When LaScO3 (lanthanum scandium oxide) (R-3c) is calculated with HSE06, the calculated energy gap is 5.85 eV. Experiment gives LaScO3 (Pnma) a band gap of 6.0 eV (onset of optical conductivity). We ran r2SCAN on Zn35MnO36 (P3m1) (remark: or more) and found that its largest principal effective mass of holes is 50 m_e. We ran r2SCAN on ordered Ba0.75Sr0.25O (Pm-3m) and found that its bulk modulus B is 79 GPa. We ran r²SCAN+rVV10 on ordered Hg0.25Zn0.75Te (P-43m) and found that its volume is 29.7 A^3/atom. We ran r2SCAN on Ir4Al3Si (I4/mmm) and found that its D_calc is 13.63 g/cm^3, its decomposition energy (negative if stable) is 94 meV/atom, its E_coh is 6.35 eV/atom and its electronic density of states at the Fermi level N(E_F) is 0.21 per eV per atom. We ran r2SCAN on SrLaCu4 (Pmmm) and found that its shear modulus is 17 GPa and its tensile modulus is 47 GPa. When Ta3Au2N (P4132) is calculated with r2SCAN, the shear modulus is 104 GPa and the tensile modulus is 274 GPa. When LaZnSn (P63/mmc) is calculated with r2SCAN, the total magnetic moment per atom is 0.00 Bohr magnetons per atom. When Mn2Ge (Pnma) is calculated with r2SCAN, the volume is 15.0 A^3/atom. When RbNaO (P4/nmm) is calculated with DD-r²SCANH with spin-orbit coupling, the calculated energy gap is 5.46 eV. When KAgSn3 (I4mm) is calculated with r2SCAN, the volume is 28.8 A^3/atom. We ran r²SCAN+rVV10 on the (011) facet of KV3O8 (potassium trivanadate) (P21/m) and found that its specific surface energy is 0.45 J/m2. We ran HSE06 on TmAlO3 (Pnma) (remark: 4f levels left out) and found that its calculated smallest direct band-gap energy E_g,dir is 7.91 eV. We ran r2SCAN on the (100) surface of Ti3AlC (Pm-3m) and found that its r2SCAN E_ads(H2, molecular) is -0.42 eV. When Mg3MoO6(11-20) surface (R-3) is calculated with r2SCAN, the specific surface energy is 1.04 J/m2. When CsZnTl4 (Cmcm) is calculated with r2SCAN, the ΔH_f is -0.01 eV/atom. When the (20-25) facet of MoB3 (molybdenum triboride) (R-3m) is calculated with r2SCAN, the work function is 4.88 eV. We ran r²SCAN+rVV10 on SnTe5(0001) surface (P-3m1) and found that its specific surface energy is 0.19 J/m2. We ran r²SCAN+rVV10 on Chevrel-phase Mo3Te4 and found that its shear modulus is 16 GPa and its tensile modulus is 43 GPa. When La2ZnPdO6 (R-3) is calculated with HSE06 with spin-orbit coupling where it matters, over all directions, the average electron effective mass is 1.08 m_e. We ran r²SCAN+rVV10 on AgGa15Bi8P8 (C2) and found that its calculated energy gap is 0.00 eV. We ran r2SCAN on LaIn3S6(10-1) surface (P21/m) and found that its ionization potential is 6.23 eV. We ran r2SCAN on Ni8Pd3As4 (Fm-3m) and found that its shear modulus is 63 GPa and its tensile modulus is 171 GPa. When Sc6Zr2O (P-3m1) is calculated with r2SCAN, the ΔH_f is -0.68 eV/atom. When Mg2Co3Si(01-15) surface (R-3m) is calculated with r2SCAN, the specific surface energy is 1.91 J/m2. We ran r2SCAN on W11Al4(10-1) surface (P-1) and found that its specific surface energy is 2.74 J/m2. When RuAl15Bi8As8 (C2) is calculated with r²SCAN+rVV10, the maximum local magnetic moment is 0.57 μ_B, the net magnetization is 0.00 T and the FM stabilisation energy against the most favourable competing order is -2 meV per magnetic atom. We ran r2SCAN on Zr2Fe3Si (P63/mmc) and found that its ΔH_f is -0.46 eV/atom. We ran r²SCAN+rVV10 on Cs2Sr2(CO3)3 (I213) and found that its separation between the STH level and the top of the valence band is 1.98 eV and its hole self-trapping energy is 0.91 eV. We ran r2SCAN on mu-Ta6Fe7(10-11) surface and found that its specific surface energy is 2.95 J/m2. We ran HSEsol on In2GeS (I-42d) and found that its ΔH_f is -0.28 eV/atom. We ran r2SCAN on NdMnIrSi2 (I-4m2) (remark: 4f moments left out) and found that its total magnetic moment per atom is 0.00 Bohr magnetons per atom.